Calculated properties

With DFT (r2SCAN), we obtain for La2TaN3O [Immm] a calculated minimum direct band gap of 0.670 eV.

Calculations on rhombohedral Cu₂Pt₃ [R3̄m] with hybrid DFT (HSE06) yield a formation enthalpy of -0.10 eV/atom.

With r2SCAN-L, we obtain for tetragonal TiLi₂Ag₂S₄ [I4̄2m] a threshold energy for strong absorption (10 per micrometer) of 2.379 eV, a reflectance (589 nm) of 26.59 %, a refractive index at 589 nm of 3.128, an absorption index k at 589 nm of 0.034, a refractive index at 193 nm of 1.813 and an absorption index k at 193 nm of 0.919.

Calculations on rhombohedral Ag₃CoSr₄ [R3̄m] with DFT (PBEsol) (remark: not the ground state) yield a compression modulus of 32 GPa.

With DFT (PBEsol), we obtain for rhombohedral CuPtO₂ [R3̄m] a density of electronic states g(E) within roughly 0.2 eV on either side of the Fermi level of 0.836 states/eV per atom.

In experiments on La2O3 (Ia-3), the volume is 18.62 Å³/atom (diffraction). With PET-OMat-S (machine-learned potential), we obtain for hexagonal lanthanum oxide an atomic volume of 16.6 Å³ per atom.

As measured, unstrained Al2Ti (Cmmm) has a volume of 16.09 Å³/atom (diffraction). Calculations on ZrGa2-type Al₂Ti ((100) biaxial strain, ε = +2.25%) with vdW-DF2 yield an atomic volume of 17.2 Å³ per atom.

Calculations on rhombohedral nitrogen (N) [R3̄c] with r2SCAN+D3(BJ) (remark: doubtful: two programs disagree under rev-vdW-DF2) yield an atomic volume of 19.2 Å³ per atom.

Calculations on Ta2N [P-31m] (+2.4% uniaxial strain along [1-100]) with HSE12 yield an atomic volume of 13.3 Å³ per atom.

With DFT (PBEsol), we obtain for hexagonal PdMn₅ [P6̄2m] a formation enthalpy of 0.05 eV/atom.

Calculations on hexagonal Co₅Ir [P6̄2m] (applied [11̄00]–[0001] shear of +3.6%) with DFT (LDA) yield a density of electronic states g(E) within roughly 0.2 eV on either side of the Fermi level of 1.462 states/eV per atom, a near-EF spin polarization of 14.50 %, a largest atomic spin magnetic moment of 1.448 Bohr magnetons, a strain energy Es of 5.392 meV/atom and a shear component of the stress tensor of 4.455 GPa.

With SevenNet-0 (machine-learned potential), we obtain for tetragonal AuAg₉ [P4/m] a formation enthalpy of -0.02 eV/atom.